Zn2Ca2SiGe (C2/m, monoclinic) was studied in PET-OMat-S (machine-learned potential), where its enthalpy of formation equals -0.49 eV/atom.
Within PET-OMAD-S (machine-learned potential), BiK2YSeS3 (Pm, monoclinic) is found to have a volume of 26.6 Å³/atom.
Within PET-MAD-S 1.6 (machine-learned potential), hexagonal Y2O3 (P-3m1, trigonal) (+2.4% biaxial strain in the (0001) plane, other dimensions held) is found to have an E(ε) − E(0) of 18.51 meV/atom and an average in-plane stress (σ_xx + σ_yy)/2 (tensile > 0) of 8.613 GPa.
Within HSE06, In4IrPdLa2 (Amm2, orthorhombic) is found to have a volume of 23.5 Å³/atom.
Sc4N2SbTe (P-6m2, hexagonal) was studied in r2SCAN, where its volume equals 17.1 Å³/atom.
WVO5 (Amm2, orthorhombic) was studied in optB88-vdW (remark: doubtful: it includes the strain energy of another functional's geometry), where its enthalpy of formation equals -2.17 eV/atom.
Lu2Si2O7 (P21/c) was studied in r2SCAN+D3(BJ) (remark: doubtful), where its harmonic mean of the directional hole effective masses equals 1.889 m_e.
Within r2SCAN, GaAl2Mn6Si3 (Immm, orthorhombic) is found to have a volume of 12.4 Å³/atom.
NbVRh2Pt2Zn2 (C222) was studied in r2SCAN, where its calculated density equals 12.55 g/cm³, its ⟨d_NN⟩ equals 2.692 Å, its unit-cell edge length a equals 5.596 Å, its b lattice parameter equals 7.347 Å, its c-axis length equals 5.602 Å and its mean separation ⟨d⟩ between niobium and its 12 closest neighbors equals 2.743 Å.
Within PBEsol, AgInBr2I2 (P1) is found to have a highest Γ-point phonon frequency of the simulation cell of 215.0 cm⁻¹.
Within HSEsol, RhNaSe2 (P-3m1, trigonal) is found to have a theoretical E_g (direct) of 1.763 eV.
ZnHgCdMg2Te5 (Cm, monoclinic) was studied in PBEsol, where its volume equals 32.6 Å³/atom.
Within LDA, Pt6WTi (P-6m2, hexagonal) is found to have a density of states N(E) averaged over approximately E_F ± 0.2 eV of 0.659 states/eV per atom.
Zr2InAl (P4/mmm) (+1% biaxial strain in the (100) plane) was studied in PBEsol, where its density of states N(E) averaged over approximately E_F ± 0.2 eV equals 0.693 states/eV per atom, its Fermi velocity averaged over the Fermi surface equals 4.021 10⁵ m/s, its E(ε) − E(0) equals 2.410 meV/atom and its average in-plane stress (σ_xx + σ_yy)/2 (tensile > 0) equals 1.957 GPa.
Experimentally, unstrained Te (P3121) has a highest zone-centre phonon of 141.2 cm⁻¹ (powder, Raman). Te (P3121) (+1% uniaxial strain along [0001]) was studied in r2SCAN (remark: without LO-TO splitting), where its highest phonon wavenumber at q = 0 (without LO–TO splitting) equals 142 cm⁻¹.
Experiment gives K3Sb (P63/mmc) a volume of 42.02 Å³/atom (diffraction). Within PBEsol, hexagonal K3Sb is found to have a volume of 41.9 Å³/atom.